DFT results

crystal	symmetry	case	functional	remark	result	experimental value
SrAg5	F-43m	at 1 gigapascals	OFR2	-	calculated band gap 0.00 eV	-
Ta3Mo2	R-3m	-	PET-OMat-S (machine-learned potential)	-	elastic constant C44 84.80 GPa; Poisson's ratio (Hill average) 0.356; longitudinal speed of sound in a polycrystal 4.668 km/s; transverse speed of sound in a polycrystal 2.206 km/s; elastic Debye temperature 286.7 K	-
Sr2CdAsSb	Cmc21	-	optB88-vdW	-	hole mass (harmonic mean over directions) 0.228 m_e	-
RbMg3ZnPAs2	Pmm2	on the lattice of CsMg3ZnPAs2	DFT-r2SCAN	without LO-TO splitting	top optical phonon 326 cm⁻¹	-
Zn3WN4	I-42m	-	DFT-HSE06	-	calculated band gap 3.33 eV	Zn3WN4 (Pmn21): band gap = 4.0 eV (powder, diffuse reflectance)
ordered Cs0.4Li0.6H	C2/m	-	DFT-r2SCAN	-	mean distance from the Li site to its first shell of neighbours 2.158 Å	-
PtPd2Cd	P4/mmm	-	PET-OMAD-S (machine-learned potential)	-	elastic constant C44 88.37 GPa; Poisson's ratio (Hill average) 0.371; longitudinal speed of sound in a polycrystal 4.144 km/s; transverse speed of sound in a polycrystal 1.874 km/s; elastic Debye temperature 252.2 K	-
AlAsO4 (aluminum arsenate)	Cmmm	-	DFT-r2SCAN	-	hole mass (harmonic mean over directions) 1.269 m_e; energy relative to the I-4 structure -25.14 meV/atom	-
AuPt3	Pmmm	-	HSE12s	-	density of states within about 0.2 eV of the Fermi level 0.900 states/eV per atom; mean Fermi velocity 4.208 10⁵ m/s	-
2H-niobium disulfide	-	-	r2SCAN+D3(BJ)	-	lowest optical phonon at the zone centre (negative if imaginary) 33.94 cm⁻¹	-
MgInCu	P4/nmm	-	AM05	doubtful	density of states within about 0.2 eV of the Fermi level 0.328 states/eV per atom	-
LaTeF	P63/mmc	-	HISS+SOC	-	calculated smallest direct gap 1.623 eV	-
MgTi2Ir3	P4/mmm	-	DFT-HSE06	-	volume 14.9 Å³ per atom	-
K3Ta2AsO9	P-3m1	-	MACE-MPA-0 (machine-learned potential)	-	elastic constant C44 121.1 GPa; Poisson's ratio (Hill average) 0.216; longitudinal speed of sound in a polycrystal 7.138 km/s; transverse speed of sound in a polycrystal 4.296 km/s; elastic Debye temperature 613.7 K	-
L12 TiPt3	-	under uniaxial strain of -1% in the [111] direction	DFT-r2SCAN	without LO-TO splitting	top optical phonon 176 cm⁻¹	-
Hf5C	R-3m	-	rev-vdW-DF2	-	energy of formation -0.37 eV per atom	-
InAl2BN4	P-42m	+2% biaxial strain in the (001) plane	HSE03	-	calculated band gap 2.85 eV	-
HfTiSn2	P4/mmm	-	r2SCAN-L	-	energy of formation -0.15 eV per atom	-
Ag2In2Se3Te	C2	-	LMBJ	-	calculated band gap 1.03 eV	-
La2Te3 (lanthanum(III) telluride)	R-3c	-	MVS	-	hole mass (harmonic mean over directions) 0.730 m_e	-
Ba2Cu2SSe2	C2/m	-	vdW-DF-cx	-	volume 23.6 Å³ per atom	-
CaAuMnSi2	I-4m2	-	r2SCAN+rVV10	-	energy of formation -0.54 eV per atom	-
SrAsH	P21/m	+1.6% biaxial strain in the (010) plane	DFT-HSE06	-	longest distance from Sr to its first shell of neighbours 2.769 Å; strain normal to the (010) plane -1.046 %	-
B2 ruthenium monosilicide	-	shear strain of +2.25% between the [110] and [001] directions	DFT-r2SCAN	-	mean distance to the nearest neighbour 2.496 Å; shortest distance from Ru to its first shell of neighbours 2.496 Å; longest distance from Ru to its first shell of neighbours 2.550 Å	-
Ba2LaAuO6	Fm-3m	-	HLE16	doubtful	hole mass (harmonic mean over directions) 2.340 m_e	-
Cu2GeS2Se	Imm2	(001)-plane biaxial strain: +1%, cell clamped out of plane	DFT-HSE06	doubtful	calculated smallest direct gap 0.687 eV	-
sodalite-type tetracalcium trialuminate	-	-	DFT-r2SCAN	-	volume 14.8 Å³ per atom	volume = 15.12 Å³/atom (diffraction)
ScPt2Zn3	P6/mmm	(0001)-plane biaxial strain: +1%	HISS	-	volume 16.4 Å³ per atom	-
RbScIn2I6	R3	-	DFT-PBEsol	-	volume 43.5 Å³ per atom	-
NaH3N3C3O3Cl	R3m	(0001)-plane biaxial strain: -2.25%	r2SCAN+D4	-	volume 12.8 Å³ per atom	-
Cd5S3Se2	I-4m2	+1% uniaxial strain along [001]	Stillinger-Weber (force field)	without LO-TO splitting	top optical phonon 375 cm⁻¹	-
MgIn2SnAs4	I-42m	-	DFT (LDA)	-	volume 27.5 Å³ per atom	-